Calculated properties

Within r²SCAN, CrFe3Te4 in P-43m is found to have a N(E) within ~0.2 eV of EF of 1.002 states/eV per atom, a near-EF spin polarization of -13.64 % and a maximum spin magnetic moment on a single atom of 3.154 μ_B.
Hf3MoC3N in Amm2 was studied in AM05, where its N(E) within ~0.2 eV of EF equals 0.339 states/eV per atom.
Within r²SCAN+D3(BJ)-ATM+SOC, niobium digermanide in I4/mmm (biaxially strained by -0.75% in the (001) plane) is found to have a N(E) within ~0.2 eV of EF of 0.283 states/eV per atom, a Fermi-surface average of vF of 7.428 10⁵ m/s, a strain energy Es of 2.058 meV/atom and an average in-plane stress (tensile positive) of -2.697 GPa.
Within HSEsol, NbMo6 in Fmmm is found to have a N(E) within ~0.2 eV of EF of 0.417 states/eV per atom.
WTa5Ag2 in P-4m2 was studied in PBEsol, where its N(E) within ~0.2 eV of EF equals 1.395 states/eV per atom, its isotropic shear modulus μ (Hill approximation) equals 57.03 GPa, its Young's modulus (Voigt–Reuss–Hill average) equals 156.9 GPa, its elastic stiffness c11 equals 386.1 GPa, its elastic stiffness c12 equals 116.2 GPa and its elastic stiffness c13 equals 119.6 GPa.
CaCoIn2 in Cmcm (on the lattice of CaIrIn2) was studied in r²SCAN, where its N(E) within ~0.2 eV of EF equals 0.773 states/eV per atom.
RuNi3Cu4 in Cmm2 (+1.12% shear strain between [010] and [100]) was studied in PBEsol, where its N(E) within ~0.2 eV of EF equals 1.214 states/eV per atom, its near-EF spin polarization equals -28.29 %, its maximum spin magnetic moment on a single atom equals 0.324 μ_B, its strain energy Es equals 0.565 meV/atom and its shearing stress (τ) equals 1.425 GPa.
Mo2SnS3Se3 in P3m1 was studied in HSE06, where its N(E) within ~0.2 eV of EF equals 0.160 states/eV per atom.
ordered Sn2Ge0.5Si0.5C in Pm (at p = 4 GPa) was studied in vdW-DF2, where its N(E) within ~0.2 eV of EF equals 0.191 states/eV per atom.
Within HSEsol, VRuCo2 in P4/mmm is found to have a N(E) within ~0.2 eV of EF of 0.525 states/eV per atom and a Fermi-surface average of vF of 5.395 10⁵ m/s.
Within r²SCAN, A15 Cr3Pt in Pm-3n (at 10 GPa) is found to have a N(E) within ~0.2 eV of EF of 1.339 states/eV per atom.
Within r²SCAN+D3(BJ), InB3N3P in Imm2 is found to have a N(E) within ~0.2 eV of EF of 0.263 states/eV per atom.
C15b MgLuNi4 was studied in LDA, where its N(E) within ~0.2 eV of EF equals 0.805 states/eV per atom.
BaPdZn3 in Pm-3m was studied in SG4, where its N(E) within ~0.2 eV of EF equals 0.554 states/eV per atom, its isotropic shear modulus μ (Hill approximation) equals 24.24 GPa, its Young's modulus (Voigt–Reuss–Hill average) equals 64.31 GPa, its elastic stiffness c11 equals 156.4 GPa, its elastic stiffness c12 equals 14.33 GPa and its elastic stiffness c44 equals 9.42 GPa.
Cd4SnSe5 in I4/mmm (+1.5% axial strain in the [110] direction) was studied in PBEsol, where its N(E) within ~0.2 eV of EF equals 0.167 states/eV per atom, its strain energy Es equals 1.361 meV/atom and its longitudinal stress in uniaxial tension (+) or compression (−) equals 1.378 GPa.
HfSnTe4 in C2/m was studied in TM (remark: doubtful), where its N(E) within ~0.2 eV of EF equals 0.356 states/eV per atom.
Within PBEsol, TaNbC2 in P-6m2 (at 10 GPa) is found to have a N(E) within ~0.2 eV of EF of 0.399 states/eV per atom and a Fermi-surface average of vF of 4.490 10⁵ m/s.
Within r²SCAN, ordered In0.5Ga0.5Se0.25Te0.75 in R3m is found to have a N(E) within ~0.2 eV of EF of 0.337 states/eV per atom.
Ta3Cr5 in P4/mmm (cell parameters taken from V3Cr5) was studied in PBEsol, where its N(E) within ~0.2 eV of EF equals 0.536 states/eV per atom.
FePSe4 in C2/m was studied in r²SCAN+rVV10, where its N(E) within ~0.2 eV of EF equals 0.081 states/eV per atom, its near-EF spin polarization equals -17.30 % and its maximum spin magnetic moment on a single atom equals 1.257 μ_B.
Within r²SCAN, Mo4AlRuN2 in P-6m2 is found to have a N(E) within ~0.2 eV of EF of 0.620 states/eV per atom.
Within PBEsol, HgSn2Se3 in I4/mmm is found to have a N(E) within ~0.2 eV of EF of 0.323 states/eV per atom, an isotropic shear modulus μ (Hill approximation) of 17.94 GPa, a Young's modulus (Voigt–Reuss–Hill average) of 48.89 GPa, an elastic stiffness c11 of 88.91 GPa, an elastic stiffness c12 of 56.99 GPa and an elastic stiffness c13 of 39.59 GPa.
Within sX-LDA, Cd3SbBr3 in Pm-3m is found to have a N(E) within ~0.2 eV of EF of 0.100 states/eV per atom.
Within WC, L12 Mn3Ge in Pm-3m (-0.8% biaxial strain in the (111) plane) is found to have a N(E) within ~0.2 eV of EF of 1.248 states/eV per atom, a Fermi-surface average of vF of 1.350 10⁵ m/s, a near-EF spin polarization of -43.96 % and a maximum spin magnetic moment on a single atom of 2.294 μ_B. Experiment gives unstrained Mn3Ge (Pm-3m) an ordered moment of 0.87 μB (powder, for Mn, saturation magnetisation per Mn).
Within r²SCAN, FeNi6Zn in P4/mmm is found to have a N(E) within ~0.2 eV of EF of 0.537 states/eV per atom, a near-EF spin polarization of -37.04 % and a maximum spin magnetic moment on a single atom of 3.119 μ_B.
PbNiBiF in P4/nmm (+1.5% [001] uniaxial strain, lateral dimensions fixed) was studied in HSE06 (remark: doubtful: the k-mesh, or the interpolation on it, may be too coarse), where its N(E) within ~0.2 eV of EF equals 0.367 states/eV per atom.
Within r²SCAN, Pd4CoNi4 in I4/mmm is found to have a N(E) within ~0.2 eV of EF of 0.882 states/eV per atom, a near-EF spin polarization of -71.63 % and a maximum spin magnetic moment on a single atom of 2.167 μ_B.
iron monoaluminide in Pm-3m (sheared by +3% between the [001] and [110] axes) was studied in r²SCAN, where its N(E) within ~0.2 eV of EF equals 0.947 states/eV per atom, its Fermi-surface average of vF equals 2.917 10⁵ m/s, its near-EF spin polarization equals -81.80 %, its maximum spin magnetic moment on a single atom equals 0.916 μ_B, its strain energy Es equals 2.628 meV/atom and its shearing stress (τ) equals 2.350 GPa. In the lab, unstrained FeAl (Pm-3m) shows an ordered moment of 0 μB (for Fe).
CuPd2In2 in P-3m1 was studied in PBEsol, where its N(E) within ~0.2 eV of EF equals 0.419 states/eV per atom.
Within r²SCAN, MgHfCo2 in Fm-3m is found to have a N(E) within ~0.2 eV of EF of 0.218 states/eV per atom, a Fermi-surface average of vF of 3.476 10⁵ m/s, an isotropic shear modulus μ (Hill approximation) of 92.49 GPa, a Young's modulus (Voigt–Reuss–Hill average) of 231.0 GPa, an elastic stiffness c11 of 275.4 GPa and an elastic stiffness c12 of 92.04 GPa.
AlSc2CSn in P4/mmm was studied in vdW-DF, where its N(E) within ~0.2 eV of EF equals 0.501 states/eV per atom.
B1 gallium phosphide was studied in WC+SOC, where its N(E) within ~0.2 eV of EF equals 0.530 states/eV per atom and its Fermi-surface average of vF equals 8.268 10⁵ m/s.